ZnInGeN₃ (space group No. 9) by HSE06 hybrid DFT -> calculated band-gap energy 2.23 eV
In₄GaP₄Bi (space group No. 160), -2% (0001) biaxial strain by PET-MAD-S 1.6 (machine-learned potential) -> cell volume per atom 26.0 Å³/atom
lithium zirconium iridium silicide (LiZrIrSi) (space group No. 216) by DFT-LDA -> incompressibility 189 GPa
C7H4Cl2O (space group P21), +3% biaxial strain in the (001) plane by HSE06+D3 -> lattice parameter a 4.017 Å, cell length b 15.34 Å, unit-cell parameter c 6.020 Å, mass per unit volume 1.567 g cm⁻³, avg. NN distance rNN 1.250 Å, d_min(H–first shell) 1.082 Å; vs observed: C7H4Cl2O (P21): a = 3.809, b = 14.889, c = 6.201 Å (single crystal, 120 K, single-crystal X-ray diffraction, on the paper's own axes)
SrPbZn2O2S2 (space group P3m1), +2.4% uniaxial strain along [11-20] by rev-vdW-DF2 -> median photon energy hν for optical transitions 5.394 eV, E_strain 2.554 meV per atom, uniaxial stress (+ tensile, − compressive) 1.811 GPa
copper bismuth sulfide (CuBiS₂) (space group No. 166) by HSE06 hybrid DFT -> calculated Eg (direct) 1.583 eV; vs observed: CuBiS2 (Pnma): band gap 1.65 eV (approximate value)
intermetallic NbWPtCu (space group No. 25), under an applied pressure of 16 GPa by HSE06 hybrid DFT -> calculated band-gap energy 0.00 eV
lithium scandium palladium germanide (LiScPdGe) (space group No. 215), -0.5% (111) biaxial strain by r2SCAN meta-GGA -> cell volume per atom 16.3 Å³/atom
gallium aluminum phosphide (GaAl₃P₄) (space group No. 25) by DFT-LDA -> calculated Eg (direct) 1.470 eV
magnesium zinc mercury telluride (MgZn₂Hg₂Te₅) (space group No. 44) by PET-OMat-S (machine-learned potential) -> Voigt–Reuss–Hill shear modulus 15.85 GPa, Hill Young's modulus EH 41.55 GPa, νH 0.311, longitudinal sound speed in the polycrystalline material 3.115 km s⁻¹, transverse acoustic velocity vT in polycrystalline form 1.633 km s⁻¹, elastic Debye temperature θD 168.9 K
C₆H₁₂Cl₂HgN₄S₃ (space group No. 2) by r2SCAN+rVV10 -> CBM effective mass 1.86 m₀
lead mercury zinc selenide (PbHg₂ZnSe₄) (space group No. 160), lattice parameters set to PbHg₂ZnS₄ values by rev-vdW-DF2+U -> calculated Eg (direct) 0.401 eV